ZnGaON in Pmc2_1, No. 26 | HSE06 | calculated band gap Eg: 1.8 eV
zavaritskite (BiOF) in P4/nmm | r2SCAN+rVV10 | calculated band gap Eg: 3.8 eV [measured: band gap = 3.64 eV (optical gap)]
AgPt2Se2S2 in P2/m, No. 10 | HSE06 | calculated band gap Eg: 0.7 eV
Ag2HgSnTe3S in Cm | G0W0 with spin-orbit coupling | calculated band gap Eg: 0.3 eV
MnAlSn in P4/nmm, No. 129 | r2SCAN | calculated band gap Eg: 0.0 eV
sillenite bismuth silicon oxide | HSE06 | calculated band gap Eg: 3.7 eV [measured: band gap = 3.2 eV (single crystal)]
TmAgSe2 in P212121 | HSE06 (remark: 4f levels left out) | calculated band gap Eg: 2.0 eV
SrCaYRuO6 in Pc, No. 7 | HSE06 | calculated band gap Eg: 2.8 eV
CaIn2O4 in Fd-3m | HSE06 | calculated band gap Eg: 3.6 eV [measured: CaIn2O4 (orthorhombic, Pnma): band gap = 3.88 eV (powder, diffuse reflectance)]
LaRhGa2 in Cmmm, No. 65 | PBEsol | calculated band gap Eg: 0.0 eV
elemental tin in Fm-3m, No. 225 | PBEsol | calculated band gap Eg: 0.0 eV [measured: Sn (α, Fd-3m): band gap = 0.0 eV (300 K)]
Mg2NiNb2O8 in C2/c, No. 15 | HSE06 | calculated band gap Eg: 4.5 eV